DFT results

Calculations on Hf3S4Se2 (space group C2/m, #12) with PET-OMAD-S+D3(BJ) (machine-learned potential) yield a V/N of 21.1 Å3/atom.
With MACE-MPA-0 (machine-learned potential), we obtain for CoPtPd4Ni2 (space group R3m, #160) a V/N of 14.0 Å3/atom.
Calculations on rhombohedral NaNbO3 (space group R3c, #161) with RPBE yield a V/N of 12.8 Å3/atom. Experimentally, it has a volume of 11.93 Å³/atom (84 K, diffraction).
With revPBE, we obtain for GaPN2O (space group Cm) a V/N of 12.5 Å3/atom.
With LDA, we obtain for TaFeP (space group Pnma, #62) a V/N of 12.1 Å3/atom.
Calculations on BiInSTe2 (space group Cm, #8) with PBE+D3(BJ) yield a V/N of 29.1 Å3/atom.
With PBE, we obtain for Pb3S2Se (space group C2/m, #12) a V/N of 28.0 Å3/atom.
With PBEsol, we obtain for GeC5 (space group P3m1, #156) a V/N of 7.7 Å3/atom.